Computed values

bismuth sulfide (Bi$_2$S$_3$), substitutional P on the S site (P$_\text{S}$) (3-fold site) in a sheet, 16.7% P substitution by PBE+D3(BJ) (remark: doubtful) -> electron work function 6.23 eV
germanium-IV, (1 1 0) facet, 10.0 Å thick hydrogen-passivated film by DFT-PBE -> electron work function 4.34 eV
PdFe (#166), (11$\bar{2}$0) facet, film thickness 9.5 Å by DFT-PBEsol -> electron work function 4.24 eV
ordered Ta$_{0.5}$Nb$_{0.5}$As$_{0.5}$P$_{0.5}$ (#44), (1 0 0) facet, film thickness 8.4 Å by DFT-PBEsol -> electron work function 4.77 eV
SrPdCdGa2 (P4/nmm), (110) surface, 6.6 Å film by DFT-PBEsol -> electron work function 3.62 eV
Co$_2$AgCu (#8), (0 1 0) facet, film thickness 6.5 Å by DFT-PBEsol -> electron work function 4.50 eV
Mn3Sn (P63/mmc), (0001) surface, 8.5 Å film by DFT-PBEsol -> electron work function 4.51 eV
CoNiGeSi$_3$ (#160), (11$\bar{2}$0) facet, film thickness 5.8 Å by DFT-PBE -> electron work function 4.80 eV
ReMoS$_2$Se$_2$ (#12), nanosheet, 2L by WC -> electron work function 4.55 eV
LuB2, (11-20) film, about 10 Å thick by DFT-r2SCAN -> electron work function 3.45 eV
SnCu, (10$\bar{1}$0) slab, ~7 Å thick by DFT-PBE -> electron work function 4.20 eV
Zr$_4$AgCu (#12), (1 0 0) facet, film thickness 17.1 Å by DFT (LDA) -> electron work function 4.14 eV
carbon (C) (#166), nanosheet, 4L by rev-vdW-DF2 (remark: doubtful) -> electron work function 4.44 eV [measured: C (P63/mmc): work function = 4.8 eV (film, 7 layers, Kelvin probe force microscopy in ultra-high vacuum)]
IrRhAl$_2$ (#123), (1 1 0) facet, film thickness 6.3 Å by DFT-PBEsol -> electron work function 4.97 eV
PtNiZn$_2$, (110) slab, t$_{film}$ ≈ 9 Å, surface ∥ parent {101}_tet, Cu replacing the outermost Ni by DFT-PBEsol -> electron work function 4.91 eV
ordered Ta$_{0.8}$Nb$_{0.2}$C (#12), (1 0 0) facet, film thickness 18.3 Å by vdW-DF-C09 -> electron work function 4.06 eV
TaWGe$_2$Si$_2$, (100) slab, roughly 8 angstroms thick, using the ordered phase's crystallographic axes, outermost germanium atoms replaced by tin by DFT-PBE -> electron work function 4.52 eV
PdNi (#166), (10$\bar{1}$0) facet, film thickness 5.3 Å by DFT (LDA) -> electron work function 5.21 eV
silver subfluoride (Ag2F) (P-3m1), (11-20) surface, 4.6 Å film by r2SCAN+SOC -> electron work function 4.33 eV
ordered HfTe$_{1.5}$S$_{1.5}$ (#6), nanosheet, 2L by PBE+D3(BJ) -> electron work function 4.79 eV
SnCuO2 (P4mm), sheet, 1 layer by r2SCAN+SOC (remark: doubtful) -> electron work function 5.10 eV
NdRh2Si2 (#139), (100) facet, t_film = 8.0 Å by DFT-PBE -> electron work function 3.78 eV
orthorhombic ruthenium diboride, (1 0 0) facet, film thickness 4.3 Å by DFT (LDA) -> electron work function 5.21 eV
Fe (Im-3m), (111) surface, 12.7 Å film by DFT (LDA) -> electron work function 4.56 eV [measured: work function = 4.81 eV ((111) face)]
La$_3$Pb$_7$ (#65), (1 0 0) facet, film thickness 4.8 Å by DFT-PBEsol -> electron work function 3.49 eV
AgCuZn$_3$ (#156), (11$\bar{2}$0) facet, film thickness 4.2 Å by DFT (LDA) -> electron work function 4.16 eV
TiTaC$_2$ (#166), (11$\bar{2}$0) facet, film thickness 7.7 Å by DFT-PBEsol -> electron work function 4.00 eV
MoCrSiGe (#4), (0 0 1) facet, film thickness 4.8 Å by DFT-PBEsol -> electron work function 4.47 eV
RuNi2Cu2 (C2/m), (001) surface, 12.2 Å film by DFT-PBEsol -> electron work function 4.57 eV
La3Sc (P63/mmc), (0001) surface, 8.5 Å film by DFT-PBE -> electron work function 3.21 eV
HfCu (#221), (1 1 0) facet, film thickness 6.8 Å by DFT-PBEsol -> electron work function 4.11 eV
Ti2GeSi3 (C2), (100) surface, 6.3 Å film by DFT (LDA) -> electron work function 4.45 eV